Computed values

* LiFeAs₂O₇ (C2, #5): DFT-PBEsol density 4.176 g/cm³, mean distance to the nearest neighbour 1.755 Å, lattice constant a 6.664 Å, lattice constant b 8.336 Å, lattice constant c 4.790 Å, β of the conventional cell 104.0 °
* ordered InTe₀.₂₅S₀.₇₅, 2D form: DFT-PBE (remark: doubtful) ionization potential 5.60 eV
* wurtzite AlN: DFT-PBE volume 10.6 Å³ per atom [measured: volume = 10.43 Å³/atom (diffraction)]
* Pt2GeSi (Pmc21), -3% biaxial strain in the (001) plane: DFT-PBE computed band gap 0.00 eV
* CoNiSi₂ (Pmc2₁, #26), under biaxial strain of -1.6% in the (001) plane: PET-OMat-S (machine-learned potential) volume 11.7 Å³ per atom
* AgTlGe₂O₆ (R3̄, #148): DFT-PBEsol (remark: doubtful) hole mass (harmonic mean over directions) 2.311 m_e
* PbZn₂ (P6₃/mmc, #194): TPSS (remark: doubtful) density of states within about 0.4 eV of the Fermi level 0.309 states/eV per atom
* CaMgAsI (Pmm2, #25), under biaxial strain of +3% in the (001) plane: DFT-PBEsol (remark: doubtful) mean electronic relative permittivity 5.512, long-wavelength refractive index (mean over directions) 2.348
* NiO, sheet, -0.8% uniaxial strain in its plane, at right angles to a shortest lattice vector: DFT-PBE density of states within about 0.2 eV of the Fermi level 0.644 states/eV per atom, spin polarisation near the Fermi level -44.31 %, largest spin moment on one atom 0.947 μB, energy relative to the unstrained cell 0.815 meV/atom, uniaxial stress, positive in tension -0.716 N/m
* ordered Cd₀.₈Hg₀.₂Se (I4̄m2, #119): PET-MAD-S 1.6 (machine-learned potential) shear modulus (Hill average) 14.58 GPa, Young's modulus (Hill average) 39.70 GPa, elastic constant C11 71.71 GPa, elastic constant C12 29.52 GPa, elastic constant C13 42.20 GPa, elastic constant C33 58.18 GPa
* IrAgCdSn (P2₁, #4), under biaxial strain of +1.6% in the (100) plane: DFT-PBE longest distance from Ag to its first shell of neighbours 3.444 Å, strain normal to the (100) plane -1.185 %
* CdSn₅Se₆ (Cmm2, #35): rVV10 density of states within about 0.4 eV of the Fermi level 0.225 states/eV per atom
* AlCNi₃ (Pm3̄m, #221), -2.25% biaxial (001) strain at constant perpendicular cell length: DFT (LDA) density of states within about 0.2 eV of the Fermi level 0.369 states/eV per atom, energy relative to the unstrained cell 20.33 meV/atom, mean in-plane stress, positive in tension -15.39 GPa
* AuInSn (Amm2, #38): DFT-PBEsol volume 23.9 Å³ per atom
* PdAuBi₈ (C222, #21): DFT-r2SCAN lattice constant a 6.668 Å, lattice constant b 12.86 Å, lattice constant c 6.825 Å, density 11.21 g/cm³, mean distance to the nearest neighbour 2.928 Å, shortest distance from Au to its first shell of neighbours 2.969 Å
* layered LiCoO₂: RPBE volume 8.5 Å³ per atom [measured: volume = 8.04 Å³/atom (298 K, diffraction)]
* LiAg₂ (P6/mmm, #191): DFT-PBEsol (remark: without LO-TO splitting) highest zone-center phonon frequency 241 cm⁻¹
* In₄Ga₄S₃Se₅ (P3m1, #156): PBE+D3 mean electron effective mass 0.12 electron masses
* MgB₂ZrO₆ (R3̄, #148), under biaxial strain of -0.75% in the (0001) plane: HSE06@PBE computed smallest direct gap 6.612 eV
* ordered Al₀.₂₅In₀.₇₅P (P4̄3m, #215), in the AlIn₃As₄ lattice: DFT-PBE mean distance to the nearest neighbour 2.568 Å, mean distance from the P site to its 4 nearest neighbours 2.629 Å
* ordered W₀.₅Mo₀.₅Te₂, 2D form, +0.8% in-plane biaxial strain: DFT-r2SCAN electron affinity 3.95 eV
* BiRuO₃ (R3c, #161): DFT-PBE density of states within about 0.2 eV of the Fermi level 0.622 states/eV per atom
* BaMg₂Bi₂ (P3̄m1, #164): MACE-MPA-0 (machine-learned potential) volume 34.6 Å³ per atom [measured: volume = 33.63 Å³/atom (diffraction)]
* TiFe (Pm3̄m, #221): DFT-PBEsol volume 12.4 Å³ per atom [measured: volume = 13.18 Å³/atom (diffraction)]